First-principles data

Q: What does DFT (r2SCAN) give for In2Ga4PAs5 (#156)?
A: The lattice parameter along the a axis is 4.074 angstrom and the cell parameter along the c axis is 20.20 angstrom.

Q: What does r²SCAN+rVV10 give for Cl_{C} in rhombohedral graphite (C) (#166) (1.56% Cl substitution) (remark: doubtful: the cell's symmetry or starting geometry may have kept it from a lower structure)?
A: The lattice parameter along the a axis is 2.464 angstrom, the cell parameter along the c axis is 10.18 angstrom, the mean distance between the dopant and its 3 nearest neighbours is 1.761 angstrom and the volume change per atom is 1.950 %.

Q: What does DFT (PBEsol) give for Pd substituting for Co (8-fold site) in MnCo3Ga4 (P4/mmm) (1 in 12)?
A: The lattice parameter along the a axis is 2.793 angstrom, the cell parameter along the c axis is 12.27 angstrom, the mean distance between the dopant and its 8 nearest neighbours is 2.554 angstrom and the volume change per atom is 1.629 %.

Q: What does DFT (r2SCAN) give for Nb5Cu (P4/mmm)?
A: The lattice parameter along the a axis is 3.330 angstrom, the cell parameter along the c axis is 9.183 angstrom, the ρ is 8.613 g/cm³, the average nearest-neighbor distance is 2.789 angstrom and the closest atom–atom distance is 2.741 angstrom.

Q: What does DFT (r2SCAN) give for Hf6FeSe2 (#157)?
A: The lattice parameter along the a axis is 7.477 angstrom and the cell parameter along the c axis is 3.460 angstrom.

Q: What does DFT (r2SCAN) give for Sn substituting for Al (site 2 of 2) in InAl2N3 (R3) (1 in 8)?
A: The lattice parameter along the a axis is 5.668 angstrom, the cell parameter along the c axis is 16.22 angstrom, the mean distance between the dopant and its 4 nearest neighbours is 2.112 angstrom and the volume change per atom is 4.293 %.

Q: What does r²SCAN+D3(BJ) give for Zr4S5SeTe2 (#6)?
A: The lattice parameter along the a axis is 9.056 angstrom, the b lattice parameter is 3.764 angstrom and the cell parameter along the c axis is 9.077 angstrom.

Q: What does r²SCAN+rVV10 give for Mo substituting for Si in CdI2-type SiS2 (P-3m1) (1 in 9)?
A: The lattice parameter along the a axis is 3.318 angstrom, the cell parameter along the c axis is 5.840 angstrom, the mean distance between the dopant and its 6 nearest neighbours is 2.417 angstrom and the volume change per atom is 1.404 %.

Q: What does rVV10 give for Sb substituting for Se (site 2 of 4) in In5Ga3Se4S4 (P1) (1 in 8)?
A: The lattice parameter along the a axis is 3.961 angstrom, the b lattice parameter is 6.859 angstrom, the cell parameter along the c axis is 16.58 angstrom, the mean distance between the dopant and its 3 nearest neighbours is 2.685 angstrom and the volume change per atom is 1.262 %.

Q: What does DFT (r2SCAN) give for Sc6SiSe3S2 (#12)?
A: The lattice parameter along the a axis is 6.566 angstrom, the b lattice parameter is 11.37 angstrom and the cell parameter along the c axis is 6.657 angstrom.

Q: What does DFT (r2SCAN) give for LaFeCoB2 (#119)?
A: The lattice parameter along the a axis is 3.655 angstrom, the cell parameter along the c axis is 10.03 angstrom, the ρ is 6.824 g/cm³, the average nearest-neighbor distance is 2.198 angstrom and the mean separation ⟨d⟩ between cobalt and its 4 closest neighbors is 1.972 angstrom.

Q: What does hybrid DFT (HSE06) give for Bi substituting for Se (site 2 of 3) in Rb2Sb2SSe3 (P1) (1 in 12)?
A: The lattice parameter along the a axis is 6.978 angstrom, the b lattice parameter is 6.952 angstrom, the cell parameter along the c axis is 7.224 angstrom, the mean distance between the dopant and its 2 nearest neighbours is 2.932 angstrom and the volume change per atom is 2.310 %.

Task: estimate the DFT (r2SCAN) result for Ca_{Sr} (site 2 of 2) in Sr2ZnAl3 (#8) (substituted fraction x = 1/8).
Answer: lattice parameter along the a axis 11.10 angstrom, b lattice parameter 4.693 angstrom, cell parameter along the c axis 7.819 angstrom, mean distance between the dopant and its 16 nearest neighbours 3.503 angstrom and volume change per atom -1.325 %

Q: What does DFT (PBEsol) give for Mg_{Zn} in CuZn2P2O8 (#2) (substituted fraction x = 1/4)?
A: The lattice parameter along the a axis is 4.853 angstrom, the b lattice parameter is 5.235 angstrom, the cell parameter along the c axis is 6.478 angstrom, the mean distance between the dopant and its 5 nearest neighbours is 2.039 angstrom and the volume change per atom is 0.028 %.

Q: What does DFT (r2SCAN) give for Sb substituting for Te in Sc2GeTe (R3m) (1 in 7)?
A: The lattice parameter along the a axis is 4.029 angstrom, the cell parameter along the c axis is 20.16 angstrom, the mean distance between the dopant and its 6 nearest neighbours is 2.995 angstrom and the volume change per atom is -0.108 %.

Task: estimate the DFT (r2SCAN) result for Sn_{Al} (7-fold site) in Mg3Ag2Al7 (#166) (substituted fraction x = 1/28) (remark: doubtful: the cells may differ in a second way, such as a distortion that only some of them made, so their differences needn't come from the stated change).
Answer: lattice parameter along the a axis 5.464 angstrom, cell parameter along the c axis 26.02 angstrom and volume change per atom 1.571 %

Q: What does hybrid DFT (HSE06) give for ordered Ba0.5Sr0.5Te (#160)?
A: The lattice parameter along the a axis is 4.756 angstrom, the cell parameter along the c axis is 24.87 angstrom, the ρ is 4.911 g/cm³, the average nearest-neighbor distance is 3.396 angstrom and the closest atom–atom distance is 3.354 angstrom.

Q: What does DFT (r2SCAN) give for Hf substituting for Cu in chalcopyrite CuInS2 (I-42d) (1 in 8)?
A: The lattice parameter along the a axis is 5.609 angstrom, the cell parameter along the c axis is 11.25 angstrom, the mean distance between the dopant and its 4 nearest neighbours is 2.422 angstrom and the volume change per atom is 4.255 %.

Task: estimate the DFT (r2SCAN) result for NbPd4 (I4/m).
Answer: lattice parameter along the a axis 6.295 angstrom, cell parameter along the c axis 3.848 angstrom, ρ 11.29 g/cm³, average nearest-neighbor distance 2.754 angstrom and closest atom–atom distance 2.754 angstrom

In experiments on Zr0.5Ti0.5Te2 (P2/m), c = 6.55 Å (X-ray diffraction, on the paper's own axes).
Q: What does r²SCAN+D3(BJ) give for ordered Zr0.5Ti0.5Te2 (#10)?
A: The lattice parameter along the a axis is 6.621 angstrom, the b lattice parameter is 3.885 angstrom and the cell parameter along the c axis is 6.740 angstrom.

Task: estimate the DFT (r2SCAN) result for Cr2FePt9 (P4/mmm).
Answer: lattice parameter along the a axis 3.894 angstrom and cell parameter along the c axis 11.68 angstrom

Task: estimate the DFT (r2SCAN) result for Mg6CrNiO8 (#123).
Answer: lattice parameter along the a axis 4.236 angstrom and cell parameter along the c axis 8.369 angstrom

Q: What does HSE06+D3 give for N_{O} in rhombohedral YOCl (substituted fraction x = 1/8)?
A: The lattice parameter along the a axis is 3.792 angstrom, the cell parameter along the c axis is 28.34 angstrom, the mean distance between the dopant and its 4 nearest neighbours is 2.305 angstrom and the volume change per atom is 0.755 %.

Q: What does DFT (r2SCAN) give for Hg_{Zn} (site 2 of 2) in La4Zn3Si5 (#187) (substituted fraction x = 1/9)?
A: The lattice parameter along the a axis is 4.210 angstrom, the cell parameter along the c axis is 17.56 angstrom, the mean distance between the dopant and its 3 nearest neighbours is 2.534 angstrom and the volume change per atom is 0.939 %.